DFT results

HISS+SOC gives BeCdPo2 (Pmn21, no. 31) an atomic volume of 30.9 A^3/atom.

rMS-RPBEl predicts that GaAl4PAs4 (Imm2, no. 44) (pressurized to 6 GPa) has an atomic volume of 21.3 A^3/atom.

r2SCAN0 gives Rb2SnF2Cl4 (C2/m) an atomic volume of 26.7 A^3/atom.

OFR2 predicts that Cu2ZnCl4 (P-42m) has an atomic volume of 20.6 A^3/atom.

PET-MAD-S 1.6+D3(BJ) (machine-learned potential) gives BaCa2Pb3S6 (C2/m, no. 12) an atomic volume of 26.3 A^3/atom.

r2SCAN gives K3Cd2Cl7 (I4/mmm, no. 139) an atomic volume of 29.0 A^3/atom.

HISS predicts that Cs2PtCl2Br2 (Pmm2, no. 25) ((001) biaxial strain, ε = -2%) has an atomic volume of 39.0 A^3/atom.

PBEsol predicts that 15R-zinc sulfide has an atomic volume of 19.2 A^3/atom. Experimentally, ZnS (R3m) has a volume of 19.85 Å³/atom (15-layer polytype, diffraction).

r2SCAN gives Mg2HfTiO6 (R3, no. 146) (uniaxially strained by +0.75% along [0001]) an atomic volume of 10.8 A^3/atom.

EAM (force field) gives TaWMo4 (Cmmm) (-3% biaxial strain in the (010) plane) an atomic volume of 15.5 A^3/atom.

PBEsol gives CrTaAs2 (P-3m1) an atomic volume of 16.5 A^3/atom.

PBEsol gives CsKRb2Mg4Sb4 (I4mm, no. 107) an atomic volume of 33.4 A^3/atom.